Simulation summary

[HISS] CsCoO2 [P4/nmm] (remark: not the ground state): lowest optical phonon at the zone centre (negative if imaginary) = 53.39 cm⁻¹
[LDA] Rh4Co [C2/m]: density of states within about 0.4 eV of the Fermi level = 1.369 states/eV per atom, spin polarisation near the Fermi level = -5.08 %, largest spin moment on one atom = 1.551 μB
[PET-MAD-S 1.6+D3(BJ) (machine-learned potential)] cubic BaZrO3 [Pm-3m], -1% axial strain in the [001] direction: energy relative to the unstrained cell = 1.400 meV/atom, uniaxial stress, positive in tension = -3.094 GPa
[r2SCAN] ZnCd3S2Te2 [Cm]: mean electron effective mass = 0.12 m_e
[LDA] ZrHfZn [I4mm]: density of states within about 0.2 eV of the Fermi level = 0.978 states/eV per atom, mean Fermi velocity = 3.416 10⁵ m/s, shear modulus (Hill average) = 40.78 GPa, Young's modulus (Hill average) = 109.9 GPa, elastic constant C11 = 165.8 GPa, elastic constant C12 = 81.16 GPa
[TM] CuSnAsTe [R3m]: density of states within about 0.2 eV of the Fermi level = 0.196 states/eV per atom, mean Fermi velocity = 4.534 10⁵ m/s
[r2SCAN] Ta2WMo [Fm-3m]: lattice constant a = 6.443 Å, density = 15.93 g/cm³, mean distance to the nearest neighbour = 2.790 Å
[PET-OMat-S (machine-learned potential)] Ca2Bi2O7 [C2/m]: volume = 18.3 Å³/atom
[LDA] Ag2HgGeS2Te2 [C2], -3% axial strain in the [010] direction: volume = 25.5 Å³/atom
[r2SCAN+rVV10] MoPtSe4 [P-6m2]: density = 7.900 g/cm³, mean distance to the nearest neighbour = 2.541 Å, lattice constant a = 3.405 Å, lattice constant c = 12.70 Å, mean distance from the Pt site to its 6 nearest neighbours = 2.530 Å
[PET-OMat-S (machine-learned potential)] Al2PSb [P3m1], uniaxially strained by +3% along [11-20], zero transverse strain: energy relative to the unstrained cell = 7.121 meV/atom, uniaxial stress, positive in tension = 2.939 GPa
[SevenNet-0 (machine-learned potential)] Fe3Ge [Pm-3m], -3% uniaxial strain along [111], other dimensions held: lowest optical phonon at the zone centre (negative if imaginary) = 67.93 cm⁻¹
[LDA] CsLiZnO2 [I-4m2]: theoretical band gap = 2.41 eV
[TPSSh] 1T-HfSe2, -1% axial strain in the [0001] direction: theoretical band gap = 1.01 eV; vs experiment: unstrained HfSe2 (1T octahedral layered, P-3m1): band gap 1.13 eV
[PET-OMAD-S (machine-learned potential)] AgCuAl2O4 [P-6m2], biaxial ε_∥ = -1%, (0001) plane: volume = 10.3 Å³/atom
[SCAN] CdHgZn2Te4 [P3m1] (remark: doubtful: it includes the strain energy of another functional's geometry): formation energy = -0.37 eV/atom
[HSE06] Lu2HfO5 [C2/c]: formation energy = -3.64 eV/atom
[r2SCAN+D3(BJ)] Nb4Si3GeSe4 [I-42m]: formation energy = -0.72 eV/atom
[r2SCAN] VRh [P2/m]: mean distance from the V site to its 12 nearest neighbours = 2.682 Å
[HSE06] Ta2CrRuN2 [P4mm]: density of states within about 0.4 eV of the Fermi level = 0.308 states/eV per atom, highest zone-centre vibration of the computed cell = 639.0 cm⁻¹, energy of mixing from TaCrN and TaRuN in the P4/nmm structure = 15.16 meV/atom
[PBEsol] LaHf3 [Cmmm]: density = 11.86 g/cm³, mean distance to the nearest neighbour = 3.192 Å, lattice constant a = 6.383 Å, lattice constant b = 9.210 Å, lattice constant c = 3.212 Å, mean distance from the Hf site to its 12 nearest neighbours = 3.220 Å
[GW (G0W0@HSE06)] SeO2 [Aea2]: theoretical band gap = 3.98 eV
[r2SCAN] AuPd [Pmma], using the AuAg cell parameters: phonon-limited resistivity at 300 K = 7.8 μΩ cm; vs experiment: unstrained AuPd (alloy, Fm-3m): resistivity 23.53 μΩ cm (293 K, recommended value from a critical evaluation of measurements)
[r2SCAN] Mg3Ir2Cu [Cmmm]: theoretical band gap = 0.00 eV